rVV10 predicts that CaGeMoO₆ [P312, #149] has a volume of 12.7 Å³/atom.

PBEsol predicts that Ni₃Co₂Fe₅ [P4/mmm, #123] has a volume of 10.8 Å³/atom.

LDA gives GeZrCSn [R3m, #160] a volume of 20.6 Å³/atom.

r²SCAN predicts that TaPbO₃ [Pm-3m, #221] (pressurized to 20 GPa) has a volume of 12.3 Å³/atom.

As measured, GaS (P63/mmc) has a volume of 21.57 Å³/atom (diffraction). PBE+D3(BJ) predicts that hexagonal GaS (starting from the P63/mmc structure) has a volume of 21.8 Å³/atom.

LDA gives SiGe [Pmna] a volume of 21.1 Å³/atom.

SevenNet-0 (machine-learned potential) predicts that GaInAl₂O₆ [R3, #146] ((0001) plane strained biaxially by +2%) has a volume of 10.2 Å³/atom.

PBE gives MoW₂ [Fmmm, #69] (ε_[100] = -1.5%, uniaxial) a volume of 15.9 Å³/atom.

PBE gives AlGaNAs [R3m, #160] a volume of 16.2 Å³/atom.

PBEsol predicts that SnAl₂SrO₆ [P4/mmm, #123] has a volume of 10.3 Å³/atom.

PBEsol gives Ni₂GeSi [Pmc2₁, #26] a volume of 12.5 Å³/atom.

r²SCAN gives AlScN₂ [P4/mmm, #123] ((110) plane strained biaxially by -0.8%) a volume of 9.9 Å³/atom.

In experiments on GaSr6N5 (P63/mcm), the volume is 20.85 Å³/atom (173 K, diffraction). PBE predicts that GaSr₆N₅ [P6₃/mcm, #193] has a volume of 21.2 Å³/atom.

Experimentally, LaB6 (Pm-3m) has a volume of 10.26 Å³/atom (diffraction). r²SCAN predicts that LaB₆ [Pm-3m, #221] has a volume of 10.2 Å³/atom.

PET-OMat-S (machine-learned potential) predicts that Sn3Ge3Pb4 [Imm2] has a volume of 35.2 Å³/atom.

PBE gives Cr₃V₃B₈ [Pmm2, #25] a volume of 8.2 Å³/atom.